Computed values

DFT-LDA run on orthorhombic magnesium germanium nitride finished: lattice constant a = 5.466 Å, lattice constant b = 6.569 Å, lattice constant c = 5.141 Å [measured: a = 5.502, b = 6.625, c = 5.184 Å (293 K, powder XRD, on the paper's own axes)]